Simulation summary

According to PBEsol, rhombohedral MgCo4O8 (R3m, #160) has an enthalpy of formation of -1.26 eV per atom.
At the PET-OMat-S (machine-learned potential) level, hexagonal Cu2SeTe (P-6m2, #187) shows a lowest zone-center optical phonon frequency (negative if imaginary) of 84.79 1/cm.
At the PBEsol level, T-La2CuO4 (I4/mmm, #139) shows a volume per atom of 13.2 A^3/atom. Experiment gives La2CuO4 (Cmce) a volume of 13.63 Å³/atom (diffraction).
At the LDA level, monoclinic Nb3WNi4Si4 (Pm, #6) (-0.8% equibiaxial strain in (001)) shows a volume per atom of 12.7 A^3/atom.
At the LAK level, orthorhombic Si3C2Ge (Imm2, #44) (+0.8% uniaxial strain parallel to [100]) shows an electronic density of states near the Fermi level (within about 0.2 eV) of 0.122 states/eV per atom.
According to PBEsol, rhombohedral Zr3NbC4 (R-3m, #166) (+2% equibiaxial strain in (0001)) has an out-of-plane strain normal to (0001) of -1.198 %.
At the SevenNet-l3i5 (machine-learned potential) level, PbSrCrBiSe6 (F-43m) shows a lowest zone-center optical phonon frequency (negative if imaginary) of -96.22 1/cm.
According to EAM (force field), D023 ZrAl3 (I4/mmm) (+1.5% biaxial strain in the (001) plane) has a volume per atom of 18.5 A^3/atom. In experiments on unstrained ZrAl3 (I4/mmm), the volume is 17.28 Å³/atom (diffraction).
At the SevenNet-l3i5 (machine-learned potential) level, Zr2CoCu (Pm) (-1.5% uniaxial strain along [001]) shows a volume per atom of 17.0 A^3/atom.
At the LDA level, hexagonal Hg6PAs (P-6m2, #187) (remark: doubtful: it relaxed to a cell whose proportions differ from the given one's by over 8%) shows a volume per atom of 19.5 A^3/atom.
At the Stillinger-Weber (force field) level, hexagonal Zn2SSe (P63mc, #186) (remark: without LO-TO splitting) shows an ω_max(Γ) of 446 1/cm.
According to PBEsol, In2PAs (P-4m2) (+2.25% biaxial strain in the (001) plane) has a total energy per atom referenced to zero strain of 5.875 meV/atom and a mean in-plane stress σ∥ (positive = tensile) of 1.663 GPa.
According to BLYP, rhombohedral Fe2CoPd (R3m, #160) has a magnetization M of 1.87 μ_B/atom.
At the SevenNet-0 (machine-learned potential) level, Hf2Zr3Ti2N7 (C2/m) (-3% uniaxial strain along [001]) shows a volume per atom of 11.2 A^3/atom.
According to WC, Cu3Au-type TiPt3 (remark: doubtful: the k-mesh, or the interpolation on it, may be too coarse) has an electronic density of states near the Fermi level (within about 0.2 eV) of 0.362 states/eV per atom.
At the SevenNet-l3i5 (machine-learned potential) level, Co3Pt2Pd (P4/mmm) (+0.8% uniaxial strain along [110]) shows a uniaxial stress σ (positive in tension) of 0.970 GPa.